Simulation summary

When ordered Cd0.25Zn0.75Te in P-4m2 (biaxial ε_∥ = -0.8%, (001) plane) is calculated with CAM-B3LYP, the theoretical lowest direct band-gap energy E_dir is 4.488 eV.
When Ni2AgAu in P2/m is calculated with MS-PBEl, the average DOS within approximately ±0.2 eV of the Fermi level is 0.722 states/eV per atom, the mean carrier speed at the Fermi energy is 3.378 10⁵ m/s, the spin polarisation near the Fermi level is -61.41 % and the largest local magnetic moment (spin contribution) is 0.918 μB.
We ran DFT (LDA) on LaAlGa2 in P-3m1 and found that its average DOS within approximately ±0.2 eV of the Fermi level is 0.539 states/eV per atom.
When Hf2PdN in R3m is calculated with hybrid DFT (HSE06), the theoretical bandgap energy is 0.00 eV.
When SrZnO2 in Cmcm is calculated with DFT (r2SCAN), the ρ is 5.576 g/cm³, the mean nearest-neighbor separation is 2.119 Å, the unit-cell edge length a is 3.345 Å, the unit cell dimension b is 11.39 Å, the unit-cell parameter c is 5.782 Å and the ⟨d_NN⟩ (Sr site, 6-fold coordination) is 2.589 Å.
When Na4Li2PSb in Amm2 is calculated with PET-OMat-S (machine-learned potential), the lowest ω_opt(Γ) (< 0 if imaginary) is 67.86 1/cm.
When Nb2S in P4/nmm is calculated with r²SCAN+D3(BJ), the unit-cell edge length a is 3.329 Å, the unit-cell parameter c is 9.141 Å, the ρ is 7.142 g/cm³, the mean nearest-neighbor separation is 2.566 Å and the avg. distance from S to its 5 NNs is 2.549 Å.
When AgHg2ScSe4 in I-42m is calculated with hybrid DFT (HSE06), the mean atomic volume is 28.7 Å^3/atom.
When HfPdGeSi in Pmn21 is calculated with HISS, the mean atomic volume is 17.2 Å^3/atom.
We ran LDA (VWN) on MnFe2Pd3 in P4/mmm (keeping the MnFe2Co3 lattice) and found that its average DOS within approximately ±0.2 eV of the Fermi level is 1.432 states/eV per atom, its spin polarisation near the Fermi level is -48.75 % and its largest local magnetic moment (spin contribution) is 3.132 μB.
We ran DFT-PBEsol on Hf2Zr3Cu in P4/mmm and found that its bulk resistivity at room temperature is 56.7 μΩ·cm.
We ran HSE06+D3 on BClBrI in P21/m (at 3 GPa) and found that its maximum first-shell bond length around boron is 2.094 Å and its relative volume change is -26.55 %.
We ran vdW-DF3-opt2 on Ba2SrAs2O8 in R-3m and found that its lowest ω_opt(Γ) (< 0 if imaginary) is -47.08 1/cm.
When TaBiV2O10 in Amm2 is calculated with DFT-PBEsol, the lowest ω_opt(Γ) (< 0 if imaginary) is -31.62 1/cm.
We ran DFT (r2SCAN) on Sr2ScTaO6 in I4/m and found that its static dielectric constant is 34.6.
When Bi2O2Se in I4/mmm (biaxial ε_∥ = +3%, (110) plane) is calculated with DFT-PBEsol, the mean atomic volume is 19.0 Å^3/atom. In the lab, unstrained Bi2O2Se (I4/mmm) shows a volume of 18.49 Å³/atom (diffraction).
When Hf2CS in R3m is calculated with DFT-PBEsol, the lowest ω_opt(Γ) (< 0 if imaginary) is 140.8 1/cm.
We ran sX-LDA on AlS in P63/mmc (keeping the GaS lattice) and found that its theoretical lowest direct band-gap energy E_dir is 2.678 eV.
When KLiTa2O6 in Pmm2 is calculated with PET-MAD-S 1.6 (machine-learned potential), the lowest ω_opt(Γ) (< 0 if imaginary) is 75.05 1/cm.
We ran DFT (LDA) on Al2SnS in I-42d and found that its mean atomic volume is 23.8 Å^3/atom.
We ran PET-OMat-S (machine-learned potential) on Ge3Si11 in R3m and found that its mean atomic volume is 21.0 Å^3/atom.
We ran DFT-PBEsol on NaInS2 in P3m1 and found that its electron band mass is 0.20 m₀.
When CrGa in Cmcm is calculated with PBEsol+DMFT, the long-time d-shell moment in the paramagnet (maximum over sites) is 1.351 μB, the maximum equal-time d-shell moment is 2.456 μB and the quasiparticle mass enhancement is 2.646.
When Li2Tl2SSe3 in C2 is calculated with optB88-vdW, the mean atomic volume is 27.0 Å^3/atom.
We ran HISS on rhombohedral BaTiO3 in R3m (+1.6% biaxial strain in the (11-20) plane) and found that its theoretical bandgap energy is 4.80 eV. When unstrained BaTiO3 (P4mm) is measured, the band gap is 3.23 eV.
We ran hybrid DFT (HSE06) on Cs2CaCdBr6 in Fm-3m and found that its ρ is 4.120 g/cm³, its mean nearest-neighbor separation is 3.033 Å, its unit-cell edge length a is 11.31 Å and its ⟨d_NN⟩ (Ca site, 6-fold coordination) is 2.876 Å.
We ran PET-OMAD-S+D3(BJ) (machine-learned potential) on ScLiTe2 in R3m (remark: without LO-TO splitting) and found that its highest phonon wavenumber at q = 0 (without LO–TO splitting) is 421 1/cm.
When CaRh3InGe in P-6m2 is calculated with DFT (r2SCAN), the direction-averaged ω_p is 5.317 eV, the in-plane Drude plasma frequency is 2.867 eV, the c-axis Drude plasma frequency is 8.269 eV, the ρ_0λ averaged over transport directions is 11.97 10⁻¹⁶ Ω m², the product of resistivity and electron mean free path in the ab plane is 29.93 10⁻¹⁶ Ω m² and the (ρλ)_c is 5.439 10⁻¹⁶ Ω m².
When Pb2AlNbO6 in Fm-3m (strained +3.6% in shear between [001] and [110]) is calculated with SevenNet-l3i5 (machine-learned potential), the energy relative to the unstrained structure is 4.583 meV per atom and the shear component of the stress tensor is 3.263 GPa.
When CuSbSn in P4/nmm is calculated with r²SCAN+rVV10, the formation energy is 0.13 eV per atom.
When AlZrTa in Cmme is calculated with TM (remark: doubtful: it includes the strain energy of another functional's geometry), the formation energy is -0.02 eV per atom.
We ran LC-ωPBE on In2Ga4NP4As in P1 and found that its ΔE_mix vs. R3 In6NP4As and R3 Ga6NP4As is -7.139 meV per atom.